When PtPdSi2 (Pmn21) (-1.5% uniaxial strain along [010]) is calculated with PET-MAD-S 1.6 (machine-learned potential), the strain energy Es is 1.839 meV/atom and the uniaxial stress σ (positive in tension) is -2.590 GPa. We ran r2SCAN on Mn₂PtNi (Pmmm) (under biaxial strain of +1.5% in the (001) plane, other dimensions fixed) (remark: doubtful) and found that its density of states within about 0.2 eV of the Fermi energy is 1.302 states/eV per atom and its mean magnitude of the group velocity on the Fermi surface is 2.149 10⁵ m/s. We ran PET-MAD-S 1.6 (machine-learned potential) on ZnLa₄HgSe₈ (I4̄) and found that its lowest zone-center optical phonon frequency (negative if imaginary) is 14.41 cm⁻¹. We ran rigid-ion Morse (force field) on Mn2ZrSnO6 (R3) and found that its cell volume per atom is 12.1 Å^3/atom. We ran rSCAN on Zr2PbSi3 (C2/m) (remark: doubtful: it includes the strain energy of another functional's geometry) and found that its formation energy from the elements is -0.47 eV/atom. We ran PBE on CoSnS3 (R3c) (no spin) and found that its cell volume per atom is 18.2 Å^3/atom. We ran PBEsol on Gd₂CuO₄ (I4/mmm) (uniaxial strain ε = -0.5% along [110]) and found that its lattice parameter a is 3.851 Å, its length of lattice vector c is 11.80 Å, its D_calc is 8.393 g cm⁻³, its average nearest-neighbor distance is 2.116 Å, its smallest first-neighbour distance of gadolinium is 2.258 Å and its longest Gd bond length in the first coordination shell is 2.258 Å. Measurements on unstrained Gd2CuO4 (tetragonal, I4/mmm) find a = 3.89, c = 11.85 Å. We ran PBE on SrCaTa₂O₆ (P4/mmm) and found that its formation energy from the elements is -2.80 eV/atom. We ran LDA on YLiS₂O₈ (Amm2) (under 5 GPa) and found that its cell volume per atom is 10.6 Å^3/atom. We ran rigid-ion Morse (force field) on SnSi2O6 (C2) and found that its cell volume per atom is 14.8 Å^3/atom. When BiGe₂InTe₅ (P3m1) is calculated with optB86b-vdW (remark: doubtful: it includes the strain energy of another functional's geometry), the formation energy from the elements is -0.19 eV/atom. When CdTiO₃ (R3c) is calculated with LDA (remark: doubtful: it includes the strain energy of another functional's geometry), the ΔE (vs. Imma phase) is -6.50 meV/atom. We ran r2SCAN on Ni₄GeSi₃ (R3) (-1.2% (0001) biaxial strain) and found that its cell volume per atom is 11.4 Å^3/atom. We ran PBE on MnPdCo2 (P4mm) and found that its density of states within about 0.2 eV of the Fermi energy is 1.212 states/eV per atom, its spin polarization around the Fermi energy is -30.18 % and its maximum local spin moment is 3.425 μB. When CdHgSe2 (Pmn21) is calculated with PBEsol, the Hill shear modulus is 14.48 GPa, the E_VRH is 39.73 GPa, the Voigt-Reuss-Hill Poisson ratio ν_VRH is 0.372, the vL (polycrystal) is 3.224 km s⁻¹, the transverse wave speed cT in a polycrystalline solid is 1.455 km s⁻¹ and the Debye temperature from elastic constants is 159.8 K. When a 2D sheet of CoCl₂ is calculated with PBE, the valence band maximum below the vacuum level is 6.31 eV. When Sr2HfSnO6 (P4/mmm) is calculated with r2SCAN (remark: doubtful: it includes the strain energy of another functional's geometry), the formation energy from the elements is -3.11 eV/atom. We ran RPBE on TlInI₂ (P4/mmm) and found that its reciprocal of the direction-averaged inverse hole effective mass is 0.858 m0. When OsRuB₄ (Pmm2) (+1% (001) biaxial strain) is calculated with PBEsol, the lattice parameter a is 2.885 Å, the b lattice parameter is 4.695 Å, the length of lattice vector c is 4.026 Å, the D_calc is 10.19 g cm⁻³, the average nearest-neighbor distance is 1.949 Å and the smallest first-neighbour distance of ruthenium is 2.158 Å. We ran LDA on zinc-blende AlP and found that its Voigt-Reuss-Hill Poisson ratio ν_VRH is 0.277, its theoretical Vickers hardness (Hv, empirical model) is 7.100 GPa, its vL (polycrystal) is 7.988 km s⁻¹, its transverse wave speed cT in a polycrystalline solid is 4.438 km s⁻¹ and its Debye temperature from elastic constants is 540.7 K. In experiments on it, the microindentation hardness is 5.5 GPa and the Debye temperature is 687 K (300 K). We ran SevenNet-l3i5 (machine-learned potential) on Sr₂HfTiN₄ (C2/m) and found that its bulk elastic modulus is 138 GPa. When a sheet of ZrTiTe4 is calculated with PET-OMat-S (machine-learned potential), the lowest zone-center optical phonon frequency (negative if imaginary) is 61.19 cm⁻¹. We ran r2SCAN on Ca₃Mn₂TiO₈ (P1) and found that its maximum local spin moment is 3.720 μB. When Ba₂BiNbO₆ (Pmm2) is calculated with PBE, the electron effective mass m* is 1.53 m0. We ran vdW-DF-C09 on CdGeI₄ (Pm) (uniaxial strain ε = -0.75% along [010]) and found that its theoretical band-gap energy is 1.75 eV. We ran r2SCAN on zinc-blende ScN and found that its theoretical band-gap energy is 2.81 eV. In the lab, ScN (Fm-3m) shows a band gap of 0.9 eV. We ran LDA on AgO₄I (I4̄2m) (+0.5% (001) biaxial strain) (remark: doubtful: the gap is so narrow that the bands may be crossed or inverted) and found that its theoretical band-gap energy is 0.14 eV. As measured, unstrained AgO4I (I41/a) has an optical gap of 1.69 eV (powder, direct, UV-vis diffuse reflectance). When VWO5 (I4mm) (at 20 GPa) is calculated with r2SCAN+rVV10, the cell volume per atom is 14.1 Å^3/atom. When KFe₂Sb₂ (I4/mmm) is calculated with WC, the spin polarization around the Fermi energy is 12.40 % and the maximum local spin moment is 2.102 μB. We ran PET-OMAD-S (machine-learned potential) on BiSbSe₃ (Immm) and found that its cell volume per atom is 26.2 Å^3/atom. We ran GFN1-xTB (tight binding) on beta-Sn (I4₁/amd) (remark: without LO-TO splitting) and found that its highest Γ-point phonon frequency is 209 cm⁻¹. Experiment gives it a highest zone-centre phonon of 125.1 cm⁻¹ (beta-Sn, body-centred tetragonal, 300 K, Raman scattering). When In6TeSe2S3 (Cm) (-2.4% uniaxial strain along [100]) is calculated with PBE+D3(BJ), the longest S bond length in the first coordination shell is 2.571 Å and the average lateral strain is 0.705 %.